Computed values

Within DFT (r2SCAN), K3TcH8 (space group I-42m) is found to have a volume per atom of 13.1 Å³ per atom.

Au7Ga (space group Fm-3m) was studied in DFT (r2SCAN), where its volume per atom equals 17.4 Å³ per atom.

Within DFT (r2SCAN), Na2TiGeS5 (space group Cmc21) is found to have a volume per atom of 21.4 Å³ per atom.

Within DFT (r2SCAN), Y2GeS (space group I41/amd) is found to have a volume per atom of 23.5 Å³ per atom.

Within DFT (r2SCAN), CdHfGeO5 (space group C2/c) is found to have a volume per atom of 13.2 Å³ per atom.

Li4YNp3S8 (space group R-3m) was studied in DFT (r2SCAN), where its volume per atom equals 21.4 Å³ per atom.

EuAsO2Br (space group P21/m) was studied in DFT (r2SCAN), where its volume per atom equals 20.6 Å³ per atom.

Within DFT (r2SCAN), Hf6Co5Cu (space group Immm) is found to have a volume per atom of 16.1 Å³ per atom.

NaCd2GaTe4 (space group I-42m) was studied in r2SCAN+rVV10, where its volume per atom equals 34.1 Å³ per atom.

Ti4V3Ni5 (space group Amm2) was studied in DFT (r2SCAN), where its volume per atom equals 13.2 Å³ per atom.

Sr2RhGe2 (space group C2/m) was studied in DFT (r2SCAN), where its volume per atom equals 24.8 Å³ per atom.

Rb3Eu(PO4)2 (space group P-3m1) was studied in DFT (r2SCAN), where its volume per atom equals 16.6 Å³ per atom.

Rb3ScV2O8 (space group P-3m1) was studied in DFT (r2SCAN), where its volume per atom equals 16.4 Å³ per atom.

LaCoAl3 (space group Pnma) was studied in DFT (r2SCAN), where its volume per atom equals 18.6 Å³ per atom.

Fe5GaGe2 (space group I4/mmm) was studied in DFT (r2SCAN), where its volume per atom equals 12.9 Å³ per atom.

KAuPaTe4 (space group P21/m) was studied in r2SCAN+rVV10, where its volume per atom equals 31.2 Å³ per atom.

Y2SbH3 (space group C2/m) was studied in DFT (r2SCAN), where its volume per atom equals 15.6 Å³ per atom.

Within DFT (r2SCAN), Ni5Pd5Pt2 (space group C2/m) is found to have a volume per atom of 13.4 Å³ per atom.

Na2U3Se8 (space group C2/m) was studied in r2SCAN+rVV10, where its volume per atom equals 30.7 Å³ per atom.

IrIn5 (space group Pmma) was studied in DFT (r2SCAN), where its volume per atom equals 22.8 Å³ per atom.

ZrFe4Zn8 (space group I4/mmm) was studied in DFT (r2SCAN), where its volume per atom equals 14.1 Å³ per atom.

Within DFT (r2SCAN), MnNb2Se4 (space group C2/m) is found to have a volume per atom of 20.5 Å³ per atom.

Within DFT (r2SCAN), Fr2(NO2)(NO3) (space group Ima2) is found to have a volume per atom of 20.4 Å³ per atom.

Y2AgIn2 (space group Amm2) was studied in DFT (r2SCAN), where its volume per atom equals 24.7 Å³ per atom.

AgCrS2 (space group P63/mmc) was studied in DFT (r2SCAN), where its volume per atom equals 19.6 Å³ per atom. When AgCrS2 (R3m) is measured, the volume is 17.93 Å³/atom (4 K, diffraction).

CuAu-I-type MnPd was studied in DFT (r2SCAN), where its volume per atom equals 14.7 Å³ per atom. In the lab, it shows a volume of 14.84 Å³/atom (diffraction).

Sc14HfZr (space group Amm2) was studied in DFT (r2SCAN), where its volume per atom equals 24.6 Å³ per atom.

Within DFT (r2SCAN), GaZr4N2S (space group P-6m2) is found to have a volume per atom of 15.5 Å³ per atom.

Within DFT (r2SCAN), Ba2Pd3Cu (space group R-3m) is found to have a volume per atom of 21.2 Å³ per atom.

Within DFT (r2SCAN), Mn2Cu (space group P-1) is found to have a volume per atom of 13.3 Å³ per atom.

Within DFT (r2SCAN), Eu(OH)F (space group C2/m) is found to have a volume per atom of 13.9 Å³ per atom.

YTiPd6 (space group P4/mmm) was studied in DFT (r2SCAN), where its volume per atom equals 15.9 Å³ per atom.